Calculated properties

At the DFT-r2SCAN level, scandium at the tantalum position (Sc_Ta) in tantalum(IV) oxide (TaO₂) (space group I4₁/a, No. 88) (1/8 substitution) shows a calculated widest gap near the Fermi level of 2.445 eV and a calculated gap between filled and empty levels of 0.000 eV. When TaO2 (P42/mnm) is measured, the band gap is 0.3 eV (film, spectroscopic ellipsometry).

According to PBE0-1/3, cadmium at the zinc position (Cd_Zn) in wurtz-kesterite ZnAg₂SiS₄ (1/4 substitution) has a calculated widest gap near the Fermi level of 4.190 eV and a calculated gap between filled and empty levels of 4.190 eV. In experiments on undoped ZnAg2SiS4 (Pc), the optical gap is 3.28 eV (at an unstated temperature, by diffuse reflectance spectroscopy).

According to DFT-HSE06, hafnium at the copper position (Hf_Cu) (site 1 of 2) in enargite-type copper selenophosphate (1/12 substitution) has a calculated widest gap near the Fermi level of 0.356 eV and a calculated gap between filled and empty levels of 0.000 eV. When undoped Cu3PSe4 (Pmn21) is measured, the band gap is 1.4 eV (powder, 295 K, diffuse reflectance).

According to DD-RSH-CAM, sodium chromate(VI) (Na₂CrO₄) (space group I4̄2m, No. 121) has a calculated widest gap near the Fermi level of 7.840 eV and a calculated gap between filled and empty levels of 7.840 eV.